According to r2SCAN+D3(BJ), CO2 (P42/mnm) (started as P42/mnm) has a calculated band-gap energy of 7.29 eV.

According to v2-sregTM, BaPO3 (Fm-3m) has a calculated band-gap energy of 1.23 eV.

According to HISS, TaMoRuCo4Rh (Amm2) (-3% uniaxial strain along [100]) has a calculated band-gap energy of 0.00 eV.

According to HSEsol, ordered Rb0.5Li0.5HBrCl (C2) (-2.4% uniaxial strain along [010]) has a calculated band-gap energy of 5.55 eV.

At the HISS level, Mn5Pd (P-3m1) (remark: doubtful) shows a calculated band-gap energy of 0.00 eV.

According to hybrid DFT (HSE06), Cd3HgS4 (Amm2) has a calculated band-gap energy of 1.58 eV.

According to DFT-LDA, ordered LuInSe0.5S2.5 (Cm) has a calculated band-gap energy of 0.46 eV.

According to r2SCAN+SOC, BaSrIn2 (R3m) has a calculated band-gap energy of 0.00 eV.

At the hybrid DFT (HSE06) level, YGa5AlN7 (R3m) shows a calculated band-gap energy of 1.76 eV.

At the DFT-LDA level, C11H13ClN2O (P-1) (+0.5% uniaxial strain along [100]) shows a calculated band-gap energy of 3.13 eV.

At the mBJ level, Sr2GeO4 (P21/c) shows a calculated band-gap energy of 5.94 eV.

At the DFT (r2SCAN) level, Ag2GeS3 (Cm) shows a calculated band-gap energy of 0.00 eV. In experiments on Ag2GeS3 (Cmc21), the band gap is 2.04 eV (powder, UV-vis diffuse reflectance).

According to DFT-LDA, Ba2SrWO6 (C2/m) (+1.5% biaxial strain in the (010) plane) has a calculated band-gap energy of 2.80 eV.

At the HSE06+D3(BJ) level, V2MoSe6 (P1) (Cm order) shows a calculated band-gap energy of 0.00 eV.

At the N12-SX level, SrCuSe2 (P4/mmm) shows a calculated band-gap energy of 0.00 eV.

According to DFT-LDA, FeSnAl (I4mm) (on the lattice of FeGaAl) has a calculated band-gap energy of 0.00 eV.

At the CAM-B3LYP level, Mo15Sn2Se19 (R-3c) (-3% biaxial strain in the (0001) plane) shows a calculated band-gap energy of 2.42 eV.

At the PBEsol+DMFT level, Ca2CoPt3 (R-3m) (remark: not the ground state) shows a calculated band-gap energy of 0.00 eV.

According to PBE0, copper(II) niobate (C2/m) (remark: not the ground state) has a calculated band-gap energy of 4.19 eV. As measured, CuNb2O6 (phase not stated) has a band gap of 1.9 eV (powder, p-type, solution combustion synthesis, calcined at 600 C).

According to hybrid DFT (HSE06), In4AlP4Sb (Imm2) (at 2 GPa) has a calculated band-gap energy of 1.18 eV.

At the DFT (r2SCAN) level, YAlCu2O2Se2 (P4mm) (on the lattice of YScCu2O2Se2) shows a calculated band-gap energy of 0.00 eV.

According to DFT (r2SCAN), GeSn5C2 (Pm) has a calculated band-gap energy of 0.00 eV.

According to hybrid DFT (HSE06), Pb2MgSbBi (Cmc21) (on the lattice of Ca2MgSbBi) has a calculated band-gap energy of 0.00 eV.

According to rVV10, C10H12O8 (P-1) (at 4 GPa) (remark: doubtful: the cell isn't fully relaxed) has a calculated band-gap energy of 2.78 eV.

At the hybrid DFT (HSE06) level, Ta5Mn4Ni (P4/mmm) (+3% biaxial strain in the (001) plane, other dimensions held) shows a calculated band-gap energy of 0.00 eV.

According to hybrid DFT (HSE06), Tl2PbBr4 (C2/m) (-1.2% uniaxial strain along [100]) has a calculated band-gap energy of 2.97 eV.

According to SCAN, ordered Ge0.5Sn0.5Te (P4/mmm) has a calculated band-gap energy of 0.00 eV.

According to DFT (r2SCAN), Hf3MnPd12 (P4/mmm) (+4.5% shear strain between [001] and [110]) has a calculated band-gap energy of 0.00 eV.

According to hybrid DFT (HSE06), Ti3Ni3Si2Ge (P-6) has a calculated band-gap energy of 0.00 eV.

According to HSE06+D3(BJ), V2ReS6 (Cm) (+0.75% uniaxial strain along [010]) has a calculated band-gap energy of 0.00 eV.

According to HSE06+D3(BJ), C5H6O2 (P21/c) (remark: doubtful: the cell isn't fully relaxed) has a calculated band-gap energy of 4.14 eV.

According to hybrid DFT (HSE06), LiZrCoPb (P4/nmm) has a calculated band-gap energy of 0.00 eV.